{"compound": "orthorhombic H₂HgNCl", "space_group": "Pmma, #51", "system": "two-dimensional (2D) nanosheet, N = 2 layers", "method": "sX-LDA", "computed band gap [eV]": 2.01}
{"compound": "BaGaAlTe₄", "system": "thin film exposing the (100) face, ~8 Å thick, indexed on the ordered crystal's axes, outermost Te replaced by S", "method": "DFT-HSE06", "computed band gap [eV]": 3.03}
{"compound": "monoclinic V₂Pd₃", "space_group": "P2₁/m, #11", "method": "HISS", "computed band gap [eV]": 0.00}
{"compound": "monoclinic Ba₂PdPH", "space_group": "P2₁/m, #11", "system": "(010) slab, slab thickness = 8.8 Å", "method": "N12-SX", "computed band gap [eV]": 1.51}
{"compound": "orthorhombic ordered PtGe₀.₅Si₀.₅", "space_group": "Pmc2₁, #26", "system": "(100) slab, slab thickness = 9.1 Å", "method": "DFT-HSE06", "computed band gap [eV]": 0.00}
{"compound": "Pd4BiAs3", "space_group": "Imm2", "method": "DFT-HSE06", "computed band gap [eV]": 0.00}
{"compound": "monoclinic Ag₂Hg₄InGaSe₈", "space_group": "Pm, #6", "method": "MS0", "computed band gap [eV]": 0.00}
{"compound": "Rb3CrH6", "space_group": "Fm-3m", "system": "(110) surface, 9.3 Å film", "method": "HISS", "computed band gap [eV]": 3.81}
{"compound": "Mg₂YNi", "system": "thin film exposing the (001) face, ~12 Å thick, indexed on the ordered crystal's axes, outermost Mg replaced by Cd", "method": "DFT-PBEsol", "computed band gap [eV]": 0.00}
{"compound": "tetragonal YAuCuSi₂", "space_group": "I-4m2, #119", "system": "(100) slab, slab thickness = 6.1 Å", "method": "DFT-HSE06", "computed band gap [eV]": 0.00}
{"compound": "orthorhombic WAg", "space_group": "Cmme, #67", "system": "(110) slab, slab thickness = 10.3 Å", "method": "OFR2", "computed band gap [eV]": 0.00}
{"compound": "V2AlC", "space_group": "R3m", "system": "(11-20) surface, 8.6 Å film", "method": "DFT (LDA)", "computed band gap [eV]": 0.00, "observed": "bulk V2AlC (MAX phase, P63/mmc): band gap 0 eV (a metal, no gap)"}
{"compound": "ZnSnSbBi", "space_group": "R3m", "system": "(11-20) surface, 4.5 Å film", "method": "DFT-PBEsol", "computed band gap [eV]": 0.48}
{"compound": "tetragonal Ta₄FeCo", "space_group": "I422, #97", "system": "(100) slab, slab thickness = 9.0 Å", "method": "HISS", "computed band gap [eV]": 0.00}
{"compound": "orthorhombic CdHg₂Se₃", "space_group": "Cmc2₁, #36", "method": "DFT-HSE06", "computed band gap [eV]": 0.46}
{"compound": "ScTlGeCl6", "system": "(11-20) film, about 10 Å thick (on the ordered crystal's own axes), with I for the outermost Cl", "method": "DFT-PBEsol", "computed band gap [eV]": 2.80}
{"compound": "tetragonal CsBr₂", "space_group": "I4/mmm, #139", "system": "(110) slab, slab thickness = 13.8 Å", "method": "sX-LDA", "computed band gap [eV]": 2.94}
{"compound": "tetragonal AcCuOS", "space_group": "P4/nmm, #129", "method": "mBJ", "computed band gap [eV]": 2.34}
{"compound": "monoclinic AgH₃NBr", "space_group": "P2₁/m, #11", "method": "DFT-HSE06", "computed band gap [eV]": 3.82}
{"compound": "InBi", "system": "(010) film, about 8 Å thick (on the ordered crystal's own axes), with Al for the outermost In", "method": "DFT-HSE06", "computed band gap [eV]": 0.00}
{"compound": "monoclinic Ba₂Bi₂O₂Te₃", "space_group": "C2/m, #12", "method": "DFT-HSE06", "computed band gap [eV]": 1.70}
{"compound": "rhombohedral V₃CrSe₈", "space_group": "R-3m, #166", "method": "HSE03", "computed band gap [eV]": 0.00}
{"compound": "tetragonal Cu₂Al₅", "space_group": "I4/mmm, #139", "system": "(110) slab, slab thickness = 9.9 Å", "method": "DFT-r2SCAN", "computed band gap [eV]": 0.00}
{"compound": "tetragonal SrIr₂Si₂", "space_group": "I4/mmm, #139", "system": "(100) slab, slab thickness = 8.2 Å", "method": "DFT-r2SCAN", "computed band gap [eV]": 0.00}
{"compound": "monoclinic In₂AlP₃", "space_group": "Cm, #8", "system": "(010) slab, slab thickness = 6.1 Å", "method": "HSE12", "computed band gap [eV]": 1.36}
{"compound": "alpha-NaVO₃", "space_group": "C2/c, #15", "system": "(110) slab, slab thickness = 13.8 Å", "method": "DFT-r2SCAN", "computed band gap [eV]": 3.18, "observed": "bulk NaVO3 (C2/c): band gap 3.1 eV (powder, 295 K, diffuse reflectance)"}
{"compound": "Sn5CGe4", "space_group": "I-4", "method": "TASK", "computed band gap [eV]": 0.00}
{"compound": "orthorhombic Al₃N₂P", "space_group": "Cmc2₁, #36", "method": "DFT-r2SCAN", "computed band gap [eV]": 3.03}
{"compound": "orthorhombic Pd₄Au₅", "space_group": "Immm, #71", "method": "r²SCAN+SOC", "computed band gap [eV]": 0.00}
{"compound": "tetragonal ZnAl", "space_group": "P4/nmm, #129", "method": "rMGGAC", "computed band gap [eV]": 0.00}
{"compound": "cubic MgPo", "space_group": "F-43m, #216", "method": "DD-r²SCANH", "computed band gap [eV]": 2.40}
{"compound": "monoclinic Hf₅SSe₈Te", "space_group": "Cm, #8", "system": "two-dimensional (2D) nanosheet, N = 2 layers", "method": "HSE03", "computed band gap [eV]": 0.93}